First-principles data

Crystal, Symmetry, System, Functional, Remark, Result, experimental value
NaLaZr2O6, R3, lattice parameters set to NaLaTi2O6 values, DFT-PBEsol, -, ΘD (elastic) 400.8 K, -
ordered Si0.5Ge0.5, Pnnm, -, SevenNet-0 (machine-learned potential), -, ΘD (elastic) 353.6 K, -
Sc3Mn2Ag, P4/mmm, -, DFT-PBEsol, -, mass density 5.776 g/cm^3; mean nearest-neighbour (NN) spacing 2.766 Å; lattice parameter a 3.136 Å; lattice parameter c 10.31 Å; average distance from the Sc site to the atoms in its nearest-neighbour shell 2.844 Å, -
PbHgSe2, Amm2, under 4 GPa pressure, LDA (VWN), -, calculated electronic band gap 0.00 eV, -
Pt3ZrTeSe7, P3m1, under 1.5 GPa pressure, GFN1-xTB (tight binding), doubtful: it relaxed to a cell whose proportions differ from the given one's by over 8%, V/N 19.8 Å^3/atom, -
Ca2CrO4, I4/mmm, "[110], [001] shear strain component = +3%", DFT (LDA), -, DOS near EF (about ±0.2 eV) 0.331 states/eV per atom; near-EF spin polarization 85.03 %; maximum site-projected spin moment 1.584 Bohr magnetons, -
Ir8Ge, I4/mmm, +1% biaxial strain in the (110) plane, PET-OMat-S (machine-learned potential), -, total energy per atom referenced to zero strain 2.291 meV per atom; average of the two in-plane principal stresses (tension taken as positive) 2.521 GPa, -
Na2PbBr4, C2/m, -, DFT-HSE06, -, calculated electronic band gap 3.76 eV, -
Bi2MnAlO6, P4/mmm, -, DFT-PBEsol, -, E_form -1.75 eV/atom, -
LaLuAsBi, R3m, lattice parameters set to LaLuSbBi values, WC, -, DOS near EF (about ±0.2 eV) 0.161 states/eV per atom; average Fermi velocity 5.062 10⁵ m/s, -
U2Pt2In, P4/mbm, -, DFT (LDA), not the ground state, total magnetic moment per atom 0.59 μB/atom, -
Ni6AgAu, P4/mmm, no spin, WC, -, DOS near EF (about ±0.2 eV) 2.424 states/eV per atom, -
CsRbPtCl4Br2, I-4m2, -, DFT-r2SCAN, -, average electron effective mass 0.69 mₑ, -
ordered Y2LiIn0.5Ga0.5, R-3m, -, DFT-PBEsol, -, DOS near EF (about ±0.2 eV) 0.796 states/eV per atom, -
alpha-CF4, C2/c, +1% (001) biaxial strain, rVV10, -, V/N 12.7 Å^3/atom, unstrained CF4 (C2/c): volume = 13.28 Å³/atom (diffraction)
V2Fe3Ni4, C2/m, -, SevenNet-l3i5 (machine-learned potential), without LO-TO splitting, highest-frequency Γ mode without LO–TO splitting 284 cm-1, -
InGa2BP4, P1, -, DFT-r2SCAN, -, E_form -0.23 eV/atom, -
AgBi2S3F, P2_1/m, -, PBEsol+D3, -, V/N 20.4 Å^3/atom, -
Pd5ZnBi, P4/mmm, +3% (001) biaxial strain, MS0, -, reflectivity R(λ = 589 nm) 65.86 %; refractive index at a wavelength of 589 nm 2.466; absorption index k at 589 nm 4.109; refractive index at a wavelength of 193 nm 1.281; absorption index k at 193 nm 1.585, -
SnIrSSe3, Pm, -, DFT-r2SCAN, doubtful: it includes the strain energy of another functional's geometry, E_form -0.40 eV/atom, -
CrSiO3, Pmma, ferromagnetic alignment, DFT-HSE06, -, total magnetic moment per atom 0.80 μB/atom, -
Ba2MgF6, I4/mmm, -, PET-MAD-S 1.6 (machine-learned potential), -, wavenumber of the lowest-lying optical phonon at the Brillouin zone centre (negative if imaginary) 82.55 cm-1, -
chalcopyrite AgGaSe2, -, "[110], [001] shear strain component = +0.75%", PET-OMAD-S (machine-learned potential), -, total energy per atom referenced to zero strain 0.110 meV per atom; shear stress 0.166 GPa, -
Pt2Tl3, P-3m1, -, HSE12s, -, DOS near EF (about ±0.2 eV) 0.189 states/eV per atom; G_VRH 18.97 GPa; isotropic Young's modulus in the Voigt–Reuss–Hill (VRH) scheme 53.15 GPa; elastic stiffness coefficient c11 99.29 GPa; elastic stiffness coefficient c12 78.28 GPa; elastic stiffness coefficient c13 74.50 GPa, -